elpasolite Rb2KScF6 (Fm-3m): theory against experiment

Lattice constant a. Calculations give 9.029 Å with r2SCAN and 9.001 Å with PBEsol. In the lab it is 9.019 Å (300 K, diffraction).

Volume. Calculations give 18.85 Å³/atom with HSE06, 17.98 Å³/atom with r2SCAN+rVV10, 18.36 Å³/atom with r2SCAN, 19.35 Å³/atom with PBE, 18.34 Å³/atom with WC, 19.33 Å³/atom with PET-OMat-S (machine-learned potential), 18.23 Å³/atom with PBEsol and 19.47 Å³/atom with MACE-MPA-0 (machine-learned potential). Measurements give 18.34 Å³/atom (300 K, diffraction).